Calculated properties

| Compound | Symmetry | Functional | Volume [Å3/atom] | measured |
|---|---|---|---|---|
| cubic perovskite RbTaO₃ | - | DFT-PBEsol | 13 | RbTaO3 (C2/m): volume 16.53 Å³/atom (diffraction) |
| tetragonal Ti₄IrZn | P4/mmm | PET-OMat-S (machine-learned potential) | 16 | - |